DFT results

Q: What does r2SCAN give for a (013)-oriented surface of CsAgCO<sub>3</sub> (Ibca)?
A: The surface energy is 0.2 J/m².

Task: estimate the r2SCAN+rVV10 result for a neutral Se vacancy (VSe) in Ho<sub>2</sub>TeSe<sub>2</sub> (Fddd) (Se-rich).
Answer: defect formation energy 4.7 eV

Q: What does r2SCAN give for Hf<sub>24</sub>CrSi<sub>15</sub> (Imm2)?
A: The density is 10.95 g/cm³, the energy above competing phases is 45 meV/atom, the cohesive energy is 6.42 eV/atom and the states at Fermi level is 0.61 per eV per atom.

Task: estimate the HSE06 result for Tb<sub>2</sub>Zr<sub>2</sub>O<sub>7</sub> (Fd-3m) (remark: 4f levels left out).
Answer: computed band gap 4.5 eV

Q: What does r2SCAN give for IrBe<sub>15</sub>Sn<sub>16</sub>As<sub>32</sub> (P1)?
A: The largest atomic moment is 0.26 μB, the magnetisation is 0.00 T and the size of the spin polarisation at Fermi level is 0.00 %.

Task: estimate the r2SCAN result for MAX-phase Hf<sub>2</sub>SnN.
Answer: bulk modulus 161 GPa

Task: estimate the r2SCANh result for K<sub>4</sub>(CO<sub>3</sub>)<sub>2</sub>·3H<sub>2</sub>O (C2/c).
Answer: energy of formation -1.6 eV per atom

Q: What does r2SCAN+rVV10 give for a (001)-oriented surface of Cs<sub>3</sub>(CO<sub>3</sub>)Cl (Pnma)?
A: The semilocal ionisation energy is 3.86 eV and the semilocal electron affinity is 0.66 eV.

Task: estimate the r2SCAN result for TiCoSi (Pnma).
Answer: mean energy of a set of vacancies 2.59 eV

Task: estimate the r2SCAN+rVV10 result for B2 MgRh.
Answer: net moment 0.0 μB per atom

Q: What does r2SCAN give for a (01-11)-oriented surface of Ir<sub>2</sub>Al<sub>3</sub> (P-3m1)?
A: The surface energy is 1.6 J/m².

Q: What does r2SCAN+rVV10 give for HoGa3 (P63/mmc)?
A: The energy of formation is -0.6 eV per atom.

Task: estimate the HSE06 result for Ti3GeO8 (Cmmm).
Answer: computed least direct gap 3.15 eV

Q: What does r2SCAN give for Ti<sub>3</sub>NbIr<sub>2</sub> (Cmmm)?
A: The shear modulus is 96 GPa and the Young's modulus is 251 GPa.

Q: What does r2SCAN give for an interstitial F atom (F<sub>i</sub>) in Pb<sub>2</sub>ZrTiO<sub>6</sub> (P4mm) (remark: with one O atom pushed out of its site, with the framework broken)?
A: The binding energy of one added F atom is 0.43 eV.

Task: estimate the the study of adsorption in HSE06 (starting from r2SCAN's structures) result for the (001) surface of BaIrGe3 (I4mm).
Answer: adsorption energy of C by HSE06 3.08 eV

Task: estimate the r2SCAN result for Ba7HgAl16O32 (P1).
Answer: energy of formation -3.2 eV per atom

Q: What does r2SCAN give for a (110)-oriented surface of Zr<sub>7</sub>Pt<sub>10</sub> (Cmce)?
A: The work function is 4.1 eV.

Q: What does the study of doping limits (r2SCAN, against HSE06's band edges) give for Ag<sub>2</sub>CdZn<sub>3</sub>Ga<sub>2</sub>S<sub>8</sub> (P1)?
A: The n-type doping limit below the conduction-band bottom is 0.73 eV, the p-type doping limit above the valence-band top is 0.68 eV and the higher doping limit is 0.73 eV.

Q: What does r2SCAN give for CdGaSbTe (I2<sub>1</sub>2<sub>1</sub>2<sub>1</sub>)?
A: The energy of formation is -0.3 eV per atom.

Experimentally, NaH2AsO4·H2O (P21/m) has a volume of 10.66 Å³/atom (diffraction).
Q: What does r2SCAN+rVV10 give for NaH2AsO4·H2O (P21/m)?
A: The volume is 10 Å³ per atom.

Q: What does r2SCAN+rVV10 give for a neutral Te vacancy (VTe) in CsBiHgTe<sub>3</sub> (Cmcm)?
A: The change of the net moment by a vacancy is 0.00 μB.

Q: What does r2SCAN give for CuIn2Se3Br (Cm)?
A: The density is 5.15 g/cm³, the energy above competing phases is 23 meV/atom and the cohesive energy is 3.17 eV/atom.

Task: estimate the r2SCAN result for Sb<sub>5</sub>Se<sub>5</sub>S<sub>2</sub> (C2/m).
Answer: volume 28 Å³ per atom

Task: estimate the r2SCAN+rVV10 result for PbNbSe<sub>2</sub> (P6<sub>3</sub>/mmc).
Answer: density 7.84 g/cm³, energy above competing phases -18 meV/atom, cohesive energy 4.66 eV/atom and states at Fermi level 0.45 per eV per atom

In experiments on GaAs (F-43m), the band gap is 1.42 eV (300 K, bulk).
Q: What does HSE06 with spin-orbit coupling give for zinc-blende GaAs (F-43m)?
A: The computed band gap is 1.3 eV.

Task: estimate the PBEsol result for TiNb<sub>2</sub>C<sub>2</sub> (C2/c).
Answer: bulk modulus 216 GPa

Q: What does r2SCAN give for Sc<sub>4</sub>SbS<sub>2</sub> (Cmcm)?
A: The elongation of the equilibrium shape is 1.24, the flatness of the equilibrium shape is 1.02, the share of the equilibrium shape on its main form of face is 57 %, the mean surface energy of the equilibrium shape is 0.912 J/m², the formation energy of a 5 nm particle is -1.426 eV per atom and the sphericity of the equilibrium shape is 0.89.

Task: estimate the DD-RSH-CAM with spin-orbit coupling result for MgTeO<sub>4</sub> (P2/c).
Answer: computed excess of the least direct gap over the band gap by DD-RSH-CAM 0.09 eV

Task: estimate the r2SCAN result for MnCu<sub>3</sub>Si<sub>8</sub>P<sub>12</sub> (P1).
Answer: density 3.22 g/cm³, energy above competing phases 33 meV/atom, cohesive energy 4.12 eV/atom and states at Fermi level 0.18 per eV per atom

Task: estimate the an estimate of Ce³⁺'s light (r2SCAN+U ΔSCF and a learned potential's force constants) result for Sr2BN2I (P21/m).
Answer: estimated Stokes shift of Ce³⁺ 0.56 eV and estimated width of each of Ce³⁺'s two emission bands at 300 K 303 meV

Task: estimate the r2SCAN result for pyrochlore Cd<sub>2</sub>Ta<sub>2</sub>O<sub>7</sub>.
Answer: depth of the self-trapped hole's level 1.68 eV and hole self-trapping energy 0.442 eV